Computed values

At the r2SCAN+rVV10 level, orthorhombic Li7NBr4 in Immm shows a volume of 18.3 Å3/atom.
At the r2SCAN meta-GGA level, hexagonal LiBeSb in P6_3mc shows a volume of 17.0 Å3/atom. In experiments on it, the volume is 16.78 Å³/atom (diffraction).